DFT results

compound & space group & case & method & volume [Å³/atom] & measured \\
\hline
Sn3Ta7O20 & C2/c & - & r2SCAN meta-GGA & 12.9 & - \\
Sr₂NiCu & Amm2, orthorhombic & - & r2SCAN meta-GGA & 26.9 & - \\
Rh₃Pt₃Sn₂Bi₄ & P3̄m1, trigonal & - & r2SCAN+rVV10 & 20.8 & - \\
Ca₆VMo₅O₂₄ & P1̄, triclinic & - & r2SCAN+U & 12.9 & - \\
LN-type zinc metastannate & - & - & r2SCANh & 11.1 & - \\
PrWN₃ & R3c, rhombohedral & - & r2SCAN meta-GGA & 12.8 & - \\
CsY2Ga2Te2 & P-3m1 & - & r2SCAN+rVV10 & 30.4 & - \\
FeIr₄ & I4/m, tetragonal & - & r2SCAN meta-GGA & 13.9 & - \\
dichromium phosphide & P2₁/m, monoclinic & spin-restricted & r2SCAN meta-GGA & 11.9 & Cr2P (Imm2): volume = 12.10 Å³/atom (diffraction) \\
KLi3TiO4 & I41/a & - & r2SCAN+rVV10 & 11.6 & - \\
PbMn₃InAl₇Te₁₆ & P1, triclinic & - & HSE06 hybrid DFT & 33.1 & - \\
Cs₆InAs₃ & P2₁/m, monoclinic & - & r2SCAN+rVV10 & 39.0 & volume = 39.83 Å³/atom (diffraction) \\
IrPt & P4/nmm & - & r2SCAN meta-GGA & 14.8 & - \\
magnesium niobate & P3̄1m, trigonal & - & HSE06 hybrid DFT & 11.6 & MgNb2O6 (Pbcn): volume = 11.31 Å³/atom (diffraction) \\
Lu₂TaSnC₂ & P6₃/mmc, hexagonal & - & r2SCAN meta-GGA & 16.4 & - \\
Mn₂NbGa & Cmcm, orthorhombic & - & r2SCAN meta-GGA & 15.2 & - \\
FeCoB₂ & Pmc2₁, orthorhombic & - & r2SCAN meta-GGA & 7.8 & - \\
aluminum vanadate & R3̄, rhombohedral & - & r2SCAN meta-GGA & 12.1 & - \\
LuBi₂O₄Cl & P4/mmm, tetragonal & - & r2SCAN+U & 16.4 & volume = 16.18 Å³/atom (diffraction) \\
Mg2Zn & I4/mcm & - & r2SCAN meta-GGA & 19.4 & - \\
Bi₁₂NiGa₁₁O₄₈ & Cmmm, orthorhombic & - & HSE06 hybrid DFT & 11.6 & - \\
BaTi4N4 & Cmmm & - & r2SCAN meta-GGA & 15.6 & - \\
LiCuO & I4/mmm, tetragonal & - & HSEsol & 11.1 & volume = 11.50 Å³/atom (diffraction) \\
PdPt₃As₅P₃ & R3, rhombohedral & - & r2SCAN meta-GGA & 17.2 & - \\